We ran AM05 on ferroelectric LiNbO3 (space group R3c) and found that its mean atomic volume is 10.7 Å^3/atom. Measurements on LiNbO3 (R3c) find a volume of 10.62 Å³/atom (diffraction). We ran r2SCAN+D3(BJ) on ordered Ta$_{0.75}$Nb$_{0.25}$S$_{2}$ (space group P$\bar{3}$m1) and found that its mean atomic volume is 19.4 Å^3/atom.